DFT results

According to PBEsol, Ag₂Co₅Ir (Amm2) (ε_[001] = -1%, uniaxial) has a magnetic moment of 1.21 μ_B/atom.

At the r²SCAN level, Al₂MgTe₄ (Ama2) (fixed MgGa₂Te₄ cell) shows an avg. NN distance rNN of 2.631 Å and an avg. NN distance at the Al site (4 neighbors) of 2.656 Å.

At the r²SCAN level, Ba4Mg3Cu (P4/mmm) shows a density of 3.673 g/cm3, an avg. NN distance rNN of 3.660 Å, an a-axis length of 4.224 Å, a unit cell dimension c of 17.38 Å and an avg. NN distance at the Cu site (8 neighbors) of 3.520 Å.

According to rVV10, CI₂Se₄ (Pna2₁) (remark: doubtful: it relaxed to a cell whose proportions differ from the given one's by over 8%) has a cell volume per atom of 30.2 Å³/atom.

According to r²SCAN, C40 Al₂W (at p = 4 GPa) has an a-axis length of 4.792 Å, a unit cell dimension c of 6.714 Å, a density of 8.871 g/cm3, an avg. NN distance rNN of 2.628 Å, a shortest bond length from Al to its first coordination sphere of 2.628 Å and a longest Al–X distance (X = first-shell neighbor) of 2.791 Å. Experimentally, Al2W (P6422) at ambient pressure has a = 4.742, c = 6.606 Å (X-ray diffraction).

According to HISS, CoTa₅W₄ (P4/mmm) has a mean density of states in a window of roughly ±0.2 eV centred on EF of 0.524 states/eV per atom.

According to rVV10, TaNbZr2Se6Te2 (P3m1) has a ΔHf of -0.90 eV atom⁻¹.

According to N12, C₃Ge₂Si₂Sn (P1) (remark: doubtful: the gap is so narrow that the bands may be crossed or inverted) has a calculated E_gap of 0.01 eV.

At the BEEF-vdW level, Ag₃Ba₂Sn₄Zn (P4̄m2) (fixed Ba₂MgAg₃Sn₄ cell) shows a calculated E_gap of 0.00 eV.

At the r²SCAN level, AsIn₆P₄Sb (P3m1) (at p = 3 GPa) shows an a-axis length of 4.197 Å, a unit cell dimension c of 20.82 Å, a density of 5.278 g/cm3, an avg. NN distance rNN of 2.559 Å, a shortest bond length from In to its first coordination sphere of 2.530 Å and a longest In–X distance (X = first-shell neighbor) of 2.784 Å.

At the revTPSS level, Bi2RuAlO6 (R-3) (+1.5% biaxial strain in the (0001) plane) shows a mean density of states in a window of roughly ±0.2 eV centred on EF of 0.430 states/eV per atom, a spin polarisation of the electronic states near the Fermi level of -96.68 % and a highest spin magnetic moment among all atomic sites of 0.728 μB.

According to PBEsol, Cd2Mg3S3Se2 (Imm2) (+1.6% biaxial strain in the (010) plane, other dimensions held) has a directionally averaged hole effective mass (harmonic mean) of 0.470 m0, an elastic strain energy of 4.371 meV atom⁻¹ and a mean in-plane normal stress in the tension-positive convention of 1.864 GPa.

At the rVV10 level, C6H8N2O2 (P21/c) (at 0.5 GPa) shows a calculated min. direct gap of 2.146 eV.

According to r²SCAN, Cu₄ScZr₃ (P4/mmm) has a cell volume per atom of 17.2 Å³/atom.

According to MACE-MPA-0+D3(BJ) (machine-learned potential), Si6H22N2O6P2 (P21/c) (remark: doubtful: it relaxed to a cell whose proportions differ from the given one's by over 8%; without LO-TO splitting) has a highest phonon wavenumber at q = 0 (without LO–TO splitting) of 3494 cm^-1.

At the r²SCAN level, AlCu₂GaSe₄ (Aem2) shows an a-axis length of 7.919 Å, a unit-cell parameter b of 7.935 Å, a unit cell dimension c of 11.12 Å, a density of 5.132 g/cm3, an avg. NN distance rNN of 2.383 Å and a shortest bond length from Ga to its first coordination sphere of 2.398 Å.